Calculated properties

AgCu5Sn2 (space group Pm), -0.5% (001) biaxial strain by LDA → length of lattice vector a 4.804 angstrom, cell length b 4.261 angstrom, c 5.517 angstrom, density ρ 9.751 g/cm^3, mean NN distance 2.599 angstrom, minimum first-shell coordination distance d_min of Sn 2.673 angstrom
In5AlP6 (space group P-4m2), at 6 GPa by r2SCAN → length of lattice vector a 4.026 angstrom, c 17.07 angstrom, density ρ 4.723 g/cm^3, mean NN distance 2.453 angstrom
Lu2Zn17 (space group R-3m) by PBEsol → length of lattice vector a 8.750 angstrom, c 12.83 angstrom, density ρ 8.560 g/cm^3, mean NN distance 2.566 angstrom, minimum first-shell coordination distance d_min of Zn 2.483 angstrom, largest Zn–ligand distance in the first coordination shell 3.078 angstrom [expt.: a = 8.922, c = 13.102 Å (diffraction structure determination)]
monoclinic WO3 (space group P21/c), -2% (001) biaxial strain by PBEsol → length of lattice vector a 7.463 angstrom, cell length b 7.348 angstrom, c 7.763 angstrom, density ρ 7.237 g/cm^3, mean NN distance 1.810 angstrom, minimum first-shell coordination distance d_min of O 1.777 angstrom [expt.: WO3 (monoclinic, P21/c): a = 7.297, b = 7.528, c = 7.68 Å (powder, P21/n setting, XRD Rietveld refinement, on the paper's own axes); unstrained WO3 (P21/c): density 7.16 g/cm³ (specific gravity)]
TiNbO4 (space group I-4m2) by PBE → length of lattice vector a 3.925 angstrom, c 9.784 angstrom, density ρ 4.511 g/cm^3, mean NN distance 2.006 angstrom
Pt3Ni2Ge2Si3 (space group Cmmm) by PBE+D3(BJ) → length of lattice vector a 3.929 angstrom, cell length b 27.46 angstrom, c 2.699 angstrom, density ρ 10.63 g/cm^3, mean NN distance 2.423 angstrom, minimum first-shell coordination distance d_min of Si 2.345 angstrom
ScTaGa2As2 (space group F222), +0.5% (100) biaxial strain by PBEsol → length of lattice vector a 5.070 angstrom, cell length b 8.797 angstrom, c 9.010 angstrom, density ρ 8.515 g/cm^3, mean NN distance 2.678 angstrom, minimum first-shell coordination distance d_min of Ta 2.706 angstrom
Ag3Cu3Sn2 (space group Pm) by PBEsol → length of lattice vector a 5.075 angstrom, cell length b 4.522 angstrom, c 5.609 angstrom, density ρ 9.700 g/cm^3, mean NN distance 2.736 angstrom, conventional unit cell angle β 91.09 °
La2CrN2O2 (space group P-6m2), under 3 GPa pressure by PBEsol → length of lattice vector a 3.410 angstrom, c 9.651 angstrom, density ρ 6.660 g/cm^3, mean NN distance 2.148 angstrom
PdSe (space group P42/m) by r2SCAN → length of lattice vector a 6.790 angstrom, c 6.960 angstrom, density ρ 7.676 g/cm^3, mean NN distance 2.452 angstrom, minimum pair distance r_min around Pd sites 2.444 angstrom [expt.: a = 6.727 Å (B34, PdS type), density 7.8 g/cm³]
LuScSi2O7 (space group C2/c) by r2SCAN → length of lattice vector a 10.29 angstrom, cell length b 8.700 angstrom, c 6.657 angstrom, density ρ 4.840 g/cm^3, mean NN distance 1.721 angstrom, conventional unit cell angle β 116.6 °
SnO2 (space group Fd-3m) by PBEsol → length of lattice vector a 8.840 angstrom, density ρ 2.898 g/cm^3, mean NN distance 1.914 angstrom [expt.: SnO2 (tetragonal, P42/mnm): density 6.85 g/cm³ (298 K)]
Zn5C2Te (space group P-62m) by PBE → length of lattice vector a 6.385 angstrom, c 3.872 angstrom, density ρ 5.813 g/cm^3, mean NN distance 2.115 angstrom, minimum first-shell coordination distance d_min of Zn 1.936 angstrom, largest Zn–ligand distance in the first coordination shell 2.069 angstrom
Tl4TiSnF12 (space group P-3m1) by LDA → length of lattice vector a 5.824 angstrom, c 9.245 angstrom, density ρ 7.413 g/cm^3, mean NN distance 2.106 angstrom
Zr2WMoN4 (space group Cm), +1% (001) biaxial strain by r2SCAN → length of lattice vector a 12.84 angstrom, cell length b 3.021 angstrom, c 5.098 angstrom, density ρ 9.518 g/cm^3, mean NN distance 2.212 angstrom, minimum first-shell coordination distance d_min of Zr 2.244 angstrom
YSc2N3 (space group P2/m) by PBE → length of lattice vector a 5.706 angstrom, cell length b 3.296 angstrom, c 8.068 angstrom, density ρ 4.833 g/cm^3, mean NN distance 2.302 angstrom, conventional unit cell angle β 90.08 °
PbZrO3 (space group Amm2), -2.4% uniaxial strain along [100] by PBE → length of lattice vector a 4.054 angstrom, cell length b 5.960 angstrom, c 6.119 angstrom, density ρ 7.782 g/cm^3, mean NN distance 2.093 angstrom, minimum first-shell coordination distance d_min of Pb 2.358 angstrom [expt.: PbZrO3 (Amm2): a = 4.134, b = 5.89, c = 5.897 Å (diffraction, on the paper's own axes); unstrained PbZrO3 (Pbam): density 8.3 g/cm³]
InGa2N3 (space group P3m1) by PBE → length of lattice vector a 3.335 angstrom, c 16.41 angstrom, density ρ 6.225 g/cm^3, mean NN distance 2.005 angstrom
In3GaS6 (space group R3), -3% biaxial strain in the (0001) plane by r2SCAN → length of lattice vector a 6.300 angstrom, c 17.89 angstrom, density ρ 4.915 g/cm^3, mean NN distance 2.470 angstrom, minimum first-shell coordination distance d_min of In 2.518 angstrom, largest In–ligand distance in the first coordination shell 2.702 angstrom
YScGaN3 (space group P3m1), under uniaxial strain of +1% in the [11-20] direction by PBEsol → length of lattice vector a 3.228 angstrom, c 7.683 angstrom, density ρ 5.839 g/cm^3, mean NN distance 2.211 angstrom, minimum first-shell coordination distance d_min of Ga 2.145 angstrom, largest Ga–ligand distance in the first coordination shell 2.251 angstrom
VFeP2S6 (space group C2), under 2 GPa pressure by rVV10 → length of lattice vector a 5.785 angstrom, cell length b 10.39 angstrom, c 6.449 angstrom, density ρ 3.234 g/cm^3, mean NN distance 2.132 angstrom, minimum first-shell coordination distance d_min of Fe 2.396 angstrom
GdErV2O8 (space group I-4m2) by PBE → length of lattice vector a 7.227 angstrom, c 6.330 angstrom, density ρ 5.568 g/cm^3, mean NN distance 1.823 angstrom, minimum first-shell coordination distance d_min of O 1.718 angstrom, largest O–ligand distance in the first coordination shell 1.722 angstrom
huntite-type LaFe3B4O12, +1.5% (0001) biaxial strain by r2SCAN (remark: not the ground state) → length of lattice vector a 9.793 angstrom, c 7.508 angstrom, density ρ 4.327 g/cm^3, mean NN distance 1.524 angstrom, minimum first-shell coordination distance d_min of B 1.377 angstrom, largest B–ligand distance in the first coordination shell 1.392 angstrom [expt.: unstrained LaFe3B4O12 (R32): a = 9.592, c = 7.597 Å (diffraction)]
TaNb7N8 (space group Pmm2), +3% uniaxial strain along [010] by r2SCAN → length of lattice vector a 2.951 angstrom, cell length b 5.759 angstrom, c 10.22 angstrom, density ρ 9.016 g/cm^3, mean NN distance 2.226 angstrom, minimum first-shell coordination distance d_min of Ta 2.214 angstrom
LuCuNiGe2 (space group P4/nmm) by PBE → length of lattice vector a 4.008 angstrom, c 10.16 angstrom
Co2CrCGe (space group Cmcm) by PBE → length of lattice vector a 2.853 angstrom, cell length b 9.693 angstrom, c 7.852 angstrom
TaGe2Sb (space group R3m) by r2SCAN → length of lattice vector a 3.727 angstrom, c 20.72 angstrom, density ρ 8.956 g/cm^3, mean NN distance 2.646 angstrom, minimum first-shell coordination distance d_min of Ge 2.551 angstrom, largest Ge–ligand distance in the first coordination shell 2.655 angstrom
Ti2HfCN2 (space group I4/mmm) by PBEsol → length of lattice vector a 3.101 angstrom, c 12.92 angstrom, density ρ 8.398 g/cm^3, mean NN distance 2.110 angstrom
Pb3ZnSe4 (space group R-3m), at 6 GPa by PBEsol → length of lattice vector a 4.033 angstrom, c 40.20 angstrom, density ρ 8.823 g/cm^3, mean NN distance 2.832 angstrom, average nearest-neighbor distance at the 6-coordinate Se site 2.874 angstrom
GeSi2O6 (space group C222) by r2SCAN → length of lattice vector a 5.118 angstrom, cell length b 9.016 angstrom, c 5.650 angstrom, density ρ 2.864 g/cm^3, mean NN distance 1.622 angstrom, minimum first-shell coordination distance d_min of O 1.606 angstrom
In2CS (space group R3m) by PBEsol → length of lattice vector a 3.795 angstrom, c 19.82 angstrom, density ρ 5.516 g/cm^3, mean NN distance 2.269 angstrom
Al2SeS (space group P3m1) by r2SCAN+D3(BJ) → length of lattice vector a 3.646 angstrom, c 32.28 angstrom, density ρ 2.949 g/cm^3, mean NN distance 2.373 angstrom, minimum first-shell coordination distance d_min of Al 2.330 angstrom, largest Al–ligand distance in the first coordination shell 2.578 angstrom